First-principles data

BN in F-43m (under uniaxial strain of +1.2% in the [001] direction) was studied in AM05, where its atomic volume equals 5.9 Å3/atom. As measured, unstrained BN (F-43m) has a volume of 5.91 Å³/atom (diffraction).
cadmoselite (CdSe) (-1% biaxial strain parallel to (10-10)) was studied in Stillinger-Weber (force field), where its ΔE vs. the undeformed cell equals 1.894 meV/atom and its mean in-plane stress σ∥ (positive = tensile) equals -1.109 GPa.
ZrAlC2 in P4/mmm was studied in HSE06, where its compression modulus equals 191 GPa.
Within B3PW91, Y3Sc2GaN6 in Cmmm (in the unit cell of Y3Sc2InN6) is found to have a theoretical VBM–CBM gap of 1.55 eV.
Within MACE-MPA-0 (machine-learned potential), TiPt6Pd in P4/mmm (-1% biaxial strain in the (001) plane) is found to have a wavenumber of the lowest-lying optical phonon at the Brillouin zone centre (negative if imaginary) of 77.79 1/cm.
InAl6P7 in Imm2 was studied in vdW-DF2 (remark: doubtful), where its conduction-band effective mass equals 0.39 m_e.
Within r²SCAN, Hg2ZnSeTe2 in Imm2 (at p = 3 GPa) is found to have an atomic volume of 29.3 Å3/atom.
BaSrZrPdO6 in F-43m was studied in r²SCAN (remark: doubtful), where its hole effective mass mh* harmonically averaged over directions equals 2.293 m_e.
Ca2InSbO6 in C2/m (-0.8% biaxial strain parallel to (100)) was studied in GGA-PBEsol, where its mean high-frequency relative permittivity equals 4.302 and its n_avg (long-wavelength limit, mean over directions) equals 2.074.
Cd5Se2Te3 in R3m was studied in Hartree-Fock, where its atomic volume equals 35.5 Å3/atom.
BiTeF in P3m1 was studied in vdW-DF3-opt2, where its wavenumber of the lowest-lying optical phonon at the Brillouin zone centre (negative if imaginary) equals 82.17 1/cm.
Within r²SCAN, Zr3VIn2C2 in P3m1 is found to have a formation energy from the elements of -0.71 eV/atom.